Simulation summary

Crystal; Space group; System; Theory; Remark; Result; measured
Tl-2212 (Tl-2212); -; -; rVV10; -; "longitudinal elastic wave velocity 4.64 km/s; transverse acoustic velocity 2.54 km/s; Debye temperature 339 K"; Debye temperature 260 K (calorimetric)
CsCl-type HoRh; -; -; r2SCAN+D3; -; a 3.362 Å; a = 3.387 Å (CsCl type)
gamma-CuI; F-43m; -; optB88-vdW; -; formation enthalpy -0.15 eV per atom; formation enthalpy -67.8 kJ/mol (298.15 K)
rhombohedral boron carbide; -; -; optB86b-vdW; -; "a 5.642 Å; c 12.108 Å"; a = 5.6, c = 12.12 Å (rhombohedral boron carbide, hexagonal axes, X-ray diffraction)
LiSrBO3; P2_1/c, #14; -; r2SCAN0; -; calculated E_g 7.40 eV; LiSrBO3 (P21/c): optical gap 5.81 eV (powder, Gd-doped phosphor study, sol-gel, diffuse reflectance)
magnesium tetraboride (MgB4); Pnma, #62; -; SCAN; -; average volume per atom 8.8 Å^3/atom; volume 9.04 Å³/atom (diffraction)
Pb4Ga4GeS12; P-421c; on the r2SCAN structure; G₀W₀@r2SCAN, plus r2SCAN's shift by spin-orbit coupling; -; calculated minimum direct energy gap 3.27 eV; band gap 2.35 eV (tetragonal, approximate)
Zr5Sn3; P6_3/mcm, #193; -; LAK; -; formation enthalpy -0.55 eV per atom; formation enthalpy -570 kJ/mol
paramelaconite (Cu4O3); -; -; r2SCAN+U; in its own antiferromagnetic order; magnetic moment per atom 0.00 μB per atom; -
NaSmP2S6; P2_1/c, #14; -; vdW-DF3-opt2; -; "a 11.526 Å; unit-cell edge length b 7.294 Å; c 11.007 Å; interaxial angle β 111.66 deg"; -
sodium hexatitanate (Na2Ti6O13); C2/m, #12; based on the r2SCAN crystal structure; PBEsol with its own U and V; -; calculated E_g 4.39 eV; band gap 3.5 eV (powder)
strontium hexaferrite (SrFe12O19); P6_3/mmc, #194; -; LAK; -; calculated minimum direct energy gap 1.68 eV; smallest direct gap 1.7 eV
alpha-aluminium oxyhydroxide; -; -; r2SCANh; -; calculated minimum direct energy gap 7.56 eV; -
thorium sesquisulfide (Th2S3); Pnma, #62; -; BEEF-vdW; -; formation enthalpy -1.99 eV per atom; formation enthalpy -258.6 kcal/mol (298 K, solution calorimetry)
TeCl4; C2/c; -; r2SCAN+rVV10; -; average volume per atom 29.2 Å^3/atom; volume 30.23 Å³/atom (diffraction)
D024 ZrPd3; -; -; BEEF-vdW; -; average volume per atom 16.7 Å^3/atom; volume 15.74 Å³/atom (diffraction)
Li2In2SiSe6; Cc, #9; -; r2SCAN+D3; -; calculated minimum direct energy gap 1.99 eV; optical gap 2.54 eV (at an unstated temperature)
Cs2HfF6; P-3m1; -; r2SCAN; -; cohesive energy 5.16 eV per atom; -
cotunnite-type PbBr2; Pnma; -; B3LYP; -; formation enthalpy -1.09 eV per atom; formation enthalpy -277.4 kJ/mol (298 K)
As2O5; P212121; -; HSEsol; -; average volume per atom 12.0 Å^3/atom; volume 12.07 Å³/atom (diffraction)
LiCuVO4; Imma; -; PBE+D3; -; high-frequency dielectric constant ε_∞ 7.01; -
Cu6Sn5; C2/c, #15; -; HSEsol; -; "effective isotropic shear modulus μ 48.0 GPa; polycrystalline Young's modulus E 123 GPa; isotropic Poisson ratio ν 0.285; C11 169 GPa; C12 63.4 GPa; C13 57.1 GPa"; shear modulus 35.9 GPa (ultrasonic pulse-echo), Young's modulus 130 GPa (nanoindentation), Poisson's ratio 0.31 (ultrasonic pulse-echo)
zircon-type cerium vanadate; -; -; PBE+U, Reuss's bound, as under hydrostatic pressure; -; B_0 89 GPa; bulk modulus 112 GPa (powder, high-pressure XRD)
high-temperature germanium disulfide; -; -; r2SCAN0; -; formation enthalpy -0.44 eV per atom; formation enthalpy -125 kJ/mol, or -0.431 eV per atom (at 298 K, by fluorine bomb calorimetry)